DFT results

crystal  symmetry  case  functional  remark  result  measured
Nd₂GaTe  #166  (022̄1) slab  r2SCAN  perhaps lowered by a distortion  specific surface energy 0.92 J/m²  -
Ca₃Y₂Si₃O₁₂  #230  -  r2SCAN  -  magnetic moment per atom 0.00 μB per atom  -
Ti₅Fe₄Cu  #123  -  r2SCAN  -  crystal density 6.56 g/cc; E_hull (compound itself excluded from the hull) 24 meV/atom; E_coh 4.78 eV atom⁻¹; density of states at the Fermi energy 0.58 per eV per atom  -
HoNiSi₂  #63  (110) slab, spin-restricted  r2SCAN  -  specific surface energy 1.59 J/m²  -
Ga₄Bi₃As  #215  (110) slab  RPBE  relaxed again to a volume 10% larger than its try's  RPBE ΔE_ads(*O) 0.69 eV; RPBE adsorption energy of CO -0.13 eV; RPBE ΔΔE_ads (O − CO) 0.82 eV  -
Sr₂OCl₂  #72  -  r²SCAN+rVV10  -  ΔH_f -2.97 eV atom⁻¹  -
orthorhombic CaTiO₃  -  H interstitial defect (Hᵢ)  derived from HSE06, and from a hydrogen-like model (on r²SCAN's band mass), and from the study of a defect (r²SCAN, against HSE06's band edges)  -  energy of formation of singly positively charged hydrogen with the Fermi energy at the hydrogen donor level 2.19 eV  -
Mg₂GeO₄  #74  -  r2SCAN  -  volume per atom 10.3 Å3/atom  Mg2GeO4 (Fd-3m): volume 10.01 Å³/atom (diffraction)
Zr₃InN  #63  Se interstitial defect (Seᵢ)  r2SCAN  -  Se binding energy (one added atom) -1.39 eV; change in cell volume induced by one extra selenium atom 26.8 Å^3; net cell magnetic moment change ΔM for one added Se atom 0.00 μB  -
Mg₃Pt₄Ga  #146  (101̄1) slab  the study of adsorption in HSE06+D4 (starting from r²SCAN's structures)  -  adsorption energy E_ads of CO calculated using HSE06 with the D4 dispersion correction -1.80 eV  -
MgZrN₂  #141  gap: HSE06, wavelength: 589, thickness: 500  r²SCAN with spin-orbit coupling, by independent particles and with the shift to HSE06's gap  -  spread of the absorption onset energy E_onset between polarisations (with SOC) 0.18 eV; absorption coefficient at 589 nm with SOC 0.04 per μm; upper limit of solar power conversion efficiency (PCE) for a 500 nm film with SOC included 6.9 %; IPA optical dielectric constant including spin-orbit interaction 7.38  -
rock-salt TmBi  -  -  r2SCAN  4f moments left out  magnetic moment per atom 0.00 μB per atom  -
Hf2TcPd  Fm-3m  -  r2SCAN  -  ΔH_f -0.63 eV atom⁻¹  -
HfO₂  #29  -  r²SCAN+rVV10  -  B_0 229 GPa  HfO2 (PbCl2 type, Pnma): bulk modulus 340 GPa
Sc₂BiTe  #57  -  PBEsol  -  modulus of rigidity (G) 38 GPa; Young's modulus (Y) 95 GPa  -
ScZrN₂  #123  -  r2SCAN  -  resistivity ρ at 300 K 10.7 μΩ-cm  -
MgAs2O6  P-31m  (0001) surface  r2SCAN  -  specific surface energy 1.07 J/m²  -
Al3BC  P63cm  (21-30) surface  r2SCAN  -  specific surface energy 1.88 J/m²  -
ZrPt₈  #139  -  r2SCAN  -  proportion of the equilibrium crystal habit covered by {001} faces 2.6 %  -
tetragonal YOF  P4/nmm  -  r2SCAN  -  ΔH_f -4.19 eV atom⁻¹  YOF (R-3m): formation enthalpy -4.266 eV/atom (powder, 298 K, oxide melt drop solution calorimetry)
FeSi-type ZrSb  -  (210) slab  r2SCAN  -  specific surface energy 1.21 J/m²  -
wurtzite ZnTe  #186  -  r²SCAN+rVV10  -  ΔH_f -0.53 eV atom⁻¹  ZnTe (zincblende (B3), F-43m): formation enthalpy -120 kJ/mol (298 K)
ordered ZnSn₀.₅Si₀.₅P₂  #82  Al interstitial defect (Alᵢ)  a hydrogen-like model (on r²SCAN's band mass)  a hydrogen-like estimate  donor depth below E_c 0.04 eV  -
Ruddlesden-Popper Sr3Fe2O6  I4/mmm  -  r²SCAN+rVV10  -  magnetic moment per atom 0.00 μB per atom  -